{"compound": "ordered Si0.5Sn0.25Ge0.25O2", "space_group": "No. 35", "method": "WC", "volume [Å³/atom]": 9.4}
{"compound": "Ta3Al5", "space_group": "Pmmm", "system": "-1% biaxial strain in the (001) plane", "method": "LAK", "calculated band gap [eV]": 0.00}
{"compound": "FeHS2", "space_group": "No. 2", "system": "external pressure of 6 GPa", "method": "LDA+U", "density of states within about 0.4 eV of the Fermi level [states/eV per atom]": 0.274}
{"compound": "Al3AsGa2N4", "space_group": "No. 160", "method": "DFT-LDA", "remark": "doubtful", "density of states within about 0.2 eV of the Fermi level [states/eV per atom]": 0.122}
{"compound": "AlN", "space_group": "F-43m", "system": "on the lattice of GaN", "method": "GGA-PBEsol", "static dielectric constant": 9.4, "experiment": "AlN (F-43m): static permittivity = 8.07 (film, from the ellipsometric dielectric function)"}
{"compound": "Li8OS3", "space_group": "No. 221", "system": "(001) plane strained biaxially by +2.25%", "method": "GGA-PBEsol", "calculated band gap [eV]": 2.80}
{"compound": "O6Si2Sn", "space_group": "No. 21", "method": "GLLB-SC", "calculated band gap [eV]": 6.39}
{"compound": "CoCu", "space_group": "No. 8", "method": "GGA-PBE", "lattice constant a [Å]": 11.08, "lattice constant b [Å]": 2.520, "lattice constant c [Å]": 5.056, "density [g/cm³]": 8.877, "mean distance to the nearest neighbour [Å]": 2.458, "β of the conventional cell [°]": 103.2}
{"compound": "cubic Na3S4Sb", "system": "uniaxial strain ε = +1% along [111]", "method": "GGA-PBEsol", "calculated band gap [eV]": 1.84}
{"compound": "Sb4Sn3", "space_group": "No. 176", "method": "PET-MAD-S 1.6 (machine-learned potential)", "lowest optical phonon at the zone centre (negative if imaginary) [cm⁻¹]": -31.27}
{"compound": "Cl6PbSi", "space_group": "No. 149", "method": "MACE-MPA-0+D3(BJ) (machine-learned potential)", "remark": "without LO-TO splitting", "highest zone-center phonon [cm-1]": 352}
{"compound": "Fe2Co2N", "space_group": "P4/mmm", "method": "GGA-PBE", "density of states within about 0.2 eV of the Fermi level [states/eV per atom]": 0.915, "spin polarisation near the Fermi level [%]": -46.90, "largest spin moment on one atom [μB]": 2.370}